DFT results

r2SCAN-L run on tetragonal CoTa₅ (P4/mmm, No. 123) finished: density of states within about 0.2 eV of the Fermi level = 0.987 states/eV per atom
HSE06 run on monoclinic BiS₂ (C2/m, No. 12), at 2 GPa finished: theoretical band gap = 1.71 eV [measured: BiS2 (monoclinic high-pressure phase, C2/m): band gap = 1.1 eV (powder, UV-Vis-NIR spectroscopy)]
r2SCAN+SOC run on trigonal V₆O (P3̄1m, No. 162), on the lattice of Fe6O finished: density of states within about 0.2 eV of the Fermi level = 1.275 states/eV per atom
r²SCAN run on trigonal Sn₅Se₇ (P3̄m1, No. 164) (remark: doubtful: it includes the strain energy of another functional's geometry) finished: formation energy = -0.41 eV per atom
Stillinger-Weber (force field) run on rhombohedral ZnSe (R3m, No. 160) finished: elastic constant C44 = 25.09 GPa, Poisson's ratio (Hill average) = 0.311, longitudinal speed of sound in a polycrystal = 4.332 km/s, transverse speed of sound in a polycrystal = 2.268 km/s, elastic Debye temperature = 266.4 K [measured: ZnSe (F-43m): longitudinal speed of sound = 4.58 km/s, transverse speed of sound = 2.46 km/s, Debye temperature = 278.5 K (from elastic constants, ultrasonic elastic constants at low temperature); ZnSe (zinc blende, F-43m): Poisson's ratio = 0.28]
PET-MAD-S 1.6 (machine-learned potential) run on monoclinic BiLa₄As₂Te (P2/m, No. 10) finished: lowest optical phonon at the zone centre (negative if imaginary) = 58.15 cm⁻¹
PBEsol run on orthorhombic CoCu₂O₃ (Pmmn, No. 59) finished: density of states within about 0.4 eV of the Fermi level = 0.731 states/eV per atom, spin polarisation near the Fermi level = -36.39 %, largest spin moment on one atom = 2.383 μB
r2SCAN+D3(BJ) run on monoclinic C₇H₃F₂N (P2₁/m, No. 11), at 1 GPa (remark: doubtful) finished: hole mass (harmonic mean over directions) = 2.709 m_e